Computed values

Task: estimate the DFT (r2SCAN) result for cobalt substituting for zinc (site 2 of 2) in 4H-zinc sulfide (1 in 16).
Answer: cell spin magnetic moment 3 μB and maximum local spin moment 2.429 μB

Q: What does DFT (PBEsol) give for the (100) surface of HfPt7 [I4/mmm] (3.9 Å film)?
A: The work function is 5.4 eV.

Q: What does MACE-MPA-0 (machine-learned potential) give for the (11-20) surface of AuBrCa<sub>2</sub>O<sub>2</sub> [No. 166] (9.4 Å film)?
A: The surface energy is 0.7 J m⁻².

Task: estimate the r2SCAN+SOC result for In substituting for Mg in MgRh2Al [P4/mmm] (1 in 8).
Answer: ΔE<sub>sub</sub> -0.2 eV

Q: What does r2SCAN+rVV10 give for Al<sub>2</sub>Co<sub>6</sub>Fe<sub>3</sub>In [No. 71]?
A: The N(E) within ~0.4 eV of E<sub>F</sub> is 0.476 states/eV per atom, the spin polarization near E<sub>F</sub> is -22.87 %, the maximum local spin moment is 2.989 μB and the mixing energy relative to Co<sub>2</sub>FeAl and Co<sub>2</sub>FeIn in the Fm-3m structure is 13.65 meV per atom.

Task: estimate the optB86b-vdW result for As<sub>3</sub>InRh<sub>4</sub>Sr<sub>2</sub> [No. 115].
Answer: N(E) within ~0.4 eV of E<sub>F</sub> 0.614 states/eV per atom

Q: What does DFT (PBEsol) give for the (0001) surface of Tb<sub>2</sub>O<sub>3</sub> (terbium(III) oxide) [No. 164] (11.5 Å film)?
A: The surface energy is 0.9 J m⁻².

Task: estimate the DFT (r2SCAN) result for a neutral vacancy on the tin sublattice (site 3 of 3) in InLa<sub>2</sub>Pd<sub>3</sub>Sn<sub>4</sub> [No. 115] (30-atom cell).
Answer: N(E) within ~0.4 eV of E<sub>F</sub> 0.447 states/eV per atom

Task: estimate the DFT (r2SCAN) result for Sc2TeS [R3m].
Answer: heat of formation -1.7 eV per atom

Q: What does DFT (r2SCAN) give for a neutral vacancy on the scandium sublattice in MgPd<sub>3</sub>Sc<sub>2</sub> [No. 123] (24-atom cell)?
A: The N(E) within ~0.4 eV of E<sub>F</sub> is 0.526 states/eV per atom.

Task: estimate the r2SCAN+rVV10 result for In substituting for Pd in NbPd2 [Immm] (1 in 18).
Answer: ΔE<sub>sub</sub> 0.4 eV

Task: estimate the hybrid DFT (HSE06) result for the (110) surface of CdZr [No. 129] (6.5 Å film).
Answer: N(E) within ~0.2 eV of E<sub>F</sub> 1.028 states/eV per atom

Q: What does DFT (r2SCAN) give for Yb<sub>2</sub>O<sub>2</sub>S (ytterbium oxysulfide) [No. 164]?
A: The average volume per atom is 15 Å³/atom.

Task: estimate the revTPSS result for a neutral Te vacancy (next to 1 Ga and 5 In) in In5Ga3Te8 [I4/mmm] (32-atom cell).
Answer: N(E) within ~0.4 eV of E<sub>F</sub> 0.415 states/eV per atom

Q: What does DFT (r2SCAN) give for Ta2Co3Ru [R-3m] (remark: doubtful: it includes the strain energy of another functional's geometry)?
A: The mixing energy relative to TaCo<sub>2</sub> and TaRu<sub>2</sub> in the Fd-3m structure is -33.52 meV per atom.

Q: What does DFT (r2SCAN) give for a neutral Rh-on-Zn antisite (site 3 of 3) in ZrRh3Zn2 [P-3m1] (36-atom cell)?
A: The N(E) within ~0.4 eV of E<sub>F</sub> is 0.456 states/eV per atom.

Q: What does rev-vdW-DF2 give for the (010) surface of Au<sub>6</sub>Mg<sub>2</sub>Pd [No. 12] (5.9 Å film) (remark: doubtful: it includes the strain energy of another functional's geometry)?
A: The surface energy is 1.4 J m⁻².

Task: estimate the DFT (PBEsol) result for the (001) surface of AsRhTe [No. 198] (12.3 Å film).
Answer: ⟨d<sub>NN</sub>⟩ 2.477 Å, extent of the slab's atomic coordinates along the surface normal 10.79 Å and shortest nearest-neighbor distance 2.380 Å

Task: estimate the DFT (PBEsol) result for the (110) surface of Hf5ZrCo4 [P4/mmm] (4.4 Å film).
Answer: surface energy 1.7 J m⁻²

Task: estimate the DFT (PBEsol) result for CGe<sub>6</sub>Si [No. 160].
Answer: average volume per atom 20 Å³/atom

Task: estimate the PBEsol+D3 result for clinopyroxene magnesium metagermanate [No. 15].
Answer: computed widest gap in the density of states around E<sub>F</sub> 2.678 eV and computed occupied-unoccupied gap 2.678 eV
In experiments on MgGeO3 (Pbca), the optical gap is 5.68 eV (polycrystal, 295 K, diffuse reflectance).

Task: estimate the hybrid DFT (HSE06) result for C<sub>5</sub>Ti<sub>3</sub>V<sub>2</sub> [No. 12].
Answer: N(E) within ~0.4 eV of E<sub>F</sub> 0.260 states/eV per atom

Task: estimate the DFT (PBEsol) result for the (010) surface of AlGa<sub>5</sub>Mn<sub>6</sub> [No. 65] (5.7 Å film).
Answer: N(E) within ~0.2 eV of E<sub>F</sub> 0.839 states/eV per atom and maximum local spin moment 3.156 μB

Task: estimate the r2SCAN+rVV10 result for the (100) surface of Ge<sub>2</sub>OSc<sub>4</sub> [No. 139] (6.2 Å film).
Answer: N(E) within ~0.2 eV of E<sub>F</sub> 0.901 states/eV per atom